Computed values

1. AuCu3-type YbSn3 (111) surface, 5.3 Å film: DFT-r2SCAN (remark: doubtful) N(E) within ~0.2 eV of EF 0.528 states/eV per atom
2. Hf3PtS8 (P-3m1): DFT-HSE06 theoretical maximum gap around the Fermi energy 1.496 eV, theoretical highest occupied to lowest unoccupied eigenvalue gap 1.496 eV
3. rhombohedral MgCd3S2Se2 (11-20) surface (#160), 4.2 Å film: DFT-HSE06 E_vac − E_VBM 6.59 eV
4. rhombohedral Y2IrNi3 (#166), Ni_{Y}^0, 24-atom cell, from the pure elements: SevenNet-0 (machine-learned potential) E_form 1.41 eV
5. trigonal SrMg2Sb2O8 (#147): DFT-r2SCAN mean atomic volume 17.2 Å3/atom
6. rhombohedral Cs3Na3As2 (#166), Si_{As}, 1 in 8: AM05 (remark: doubtful: the cell's symmetry or starting geometry may have kept it from a lower structure) theoretical highest occupied to lowest unoccupied eigenvalue gap 0.000 eV
7. rhombohedral MgAl10O16 (#160), Mg_{Al}^0 (site 3 of 6), 27-atom cell: DFT-PBEsol total spin moment per cell 1 μB, maximum site-projected spin moment 0.108 μB
8. orthorhombic WSSe (#62), ultrathin sheet, 1 layer: rVV10 direction-averaged hole mass mh (harmonic mean) 0.444 m0
9. monoclinic ZrICl (#12), Br_{Cl}, 12.5% Br: HISS theoretical maximum gap around the Fermi energy 1.220 eV, theoretical highest occupied to lowest unoccupied eigenvalue gap 1.220 eV
10. monoclinic Mg2HfO4 (110) surface (#12), 12.6 Å film: DFT-HSE06 theoretical band gap 4.69 eV
11. Ca2CoTeO6 (P21/c): DFT-PBEsol isotropic shear modulus μ (Hill approximation) 54.11 GPa, Hill Young's modulus EH 144.7 GPa, maximum site-projected spin moment 2.495 μB, Poisson's ratio νH in the Hill approximation 0.337, longitudinal sound speed in the polycrystalline material 6.517 km/s, aggregate shear-wave velocity VS 3.229 km/s [experimental value: ordered moment = 2.37 μB (for Co, at 2.2 K, by neutron diffraction, on a powder)]
12. triclinic Ca3Ni2Ga3 (#2), Ga_{Ni}^0, 32-atom cell: r2SCAN+rVV10 N(E) within ~0.4 eV of EF 0.490 states/eV per atom